{"formula": "Al1 Rb1 S4 Si1", "sg": "I-4", "xc": "QSGW", "calculated band gap [eV]": 6.7}
{"formula": "Ba1 Fe1 O3", "sg": "Cmcm", "xc": "r2SCAN+U", "volume [Å³ per atom]": 16, "expt.": "Ba1 Fe1 O3 (R3m): volume = 13.08 Å³/atom (293 K, diffraction)"}
{"formula": "LuBiO2I2", "sg": "P4mm", "xc": "r2SCAN+rVV10", "formation energy [eV per atom]": -2.0}
{"formula": "ilmenite NiTiO3", "sg": "R-3", "xc": "r2SCAN", "density [g/cm³]": 5.13, "energy above competing phases [meV/atom]": -7, "cohesive energy [eV/atom]": 6.05, "expt.": "density = 5.08 g/cm³"}
{"formula": "Ca1 Fe2 N4 P1", "sg": "I-42m", "xc": "r2SCAN", "calculated band gap [eV]": 0.0}
{"formula": "F3 W1", "sg": "Fd-3m", "xc": "r2SCAN+U", "volume [Å³ per atom]": 22}
{"formula": "Al3 Na1 P2 S2", "sg": "P-4m2", "xc": "r2SCAN", "formation energy [eV per atom]": -1.0}
{"formula": "Al1 As2 B1", "sg": "I-42d", "xc": "r2SCAN", "formation energy [eV per atom]": -0.2}
{"formula": "Li1 N2 Nb1", "sg": "R-3m", "xc": "HSE06", "calculated band gap [eV]": 1.1}
{"formula": "Pt2 Sc1 Zr1", "sg": "Fm-3m", "xc": "PBE", "magnetic moment [μB per atom]": 0.0}
{"formula": "Ca4 Fe3 O9", "sg": "Cm", "xc": "r2SCAN", "largest atomic moment [μB]": 3.62, "magnetisation [T]": 0.00, "size of the spin polarisation at Fermi level [%]": 10, "lead of parallel spins over the best other order [meV per magnetic atom]": -91}
{"formula": "vacancy-ordered double perovskite Rb2PtBr6", "xc": "HSE06", "calculated least direct gap [eV]": 2.11}
{"formula": "Li7CuO5(O2)3", "sg": "Cm", "xc": "PBE", "largest atomic moment [μB]": 0.34, "magnetisation [T]": 0.06, "size of the spin polarisation at Fermi level [%]": 29, "lead of parallel spins over the best other order [meV per magnetic atom]": 0.0}
{"formula": "Br1 Cl1 H1 Sc1", "sg": "P6_3mc", "xc": "derived from G0W0 with the Bethe-Salpeter equation (from r2SCAN)", "calculated mismatch between the optical gap and 4.4 eV [eV]": 0.26}
{"formula": "Be1 Hf1 Zn1", "sg": "P6_3/mmc", "xc": "r2SCAN+rVV10", "shear modulus [GPa]": 96.3, "Young's modulus [GPa]": 232}
{"formula": "Cu1 Ge4 P3", "sg": "Pc", "xc": "r2SCAN", "formation energy [eV per atom]": -0.1}